First-principles data

* intermetallic Hf$_2$ZnIn (space group P4/mmm): r2SCAN+rVV10 density of states within about 0.4 eV of the Fermi level 0.728 states/eV per atom
* ordered LiIn$_{0.5}$Al$_{0.5}$Se$_{0.5}$S$_{1.5}$ (space group P1): TASK theoretical smallest direct gap 4.139 eV
* rubidium iron selenide (RbFeSe$_2$) (space group I$\bar{4}$m2): r2SCAN meta-GGA (remark: not the ground state; doubtful: it relaxed to a cell whose proportions differ from the given one's by over 8%) volume 28 Å³/atom
* intermetallic Ni$_5$In (space group C2/m): DFT (PBEsol) mean distance from the Ni site to its 12 nearest neighbours 2.551 Å
* Al$_3$Ga$_2$N$_3$P$_2$ (space group R3m), P = 5 GPa: SevenNet-0 (machine-learned potential) (remark: doubtful: it relaxed to a cell whose proportions differ from the given one's by over 8%; without LO-TO splitting) highest zone-center phonon frequency 711 cm-1
* HfRhNiCu (space group Pmmm): OFR2 density of states within about 0.2 eV of the Fermi level 0.281 states/eV per atom, mean Fermi velocity 2.951 10⁵ m/s
* BiSCl (space group P3m1): r2SCAN+D3(BJ) volume 28 Å³/atom; vs expt.: BiSCl (Pnma): volume 25.33 Å³/atom (diffraction)
* TiTa2Nb3 (space group P4/mmm), -1.5% uniaxial strain along [110]: WC density of states within about 0.2 eV of the Fermi level 1.677 states/eV per atom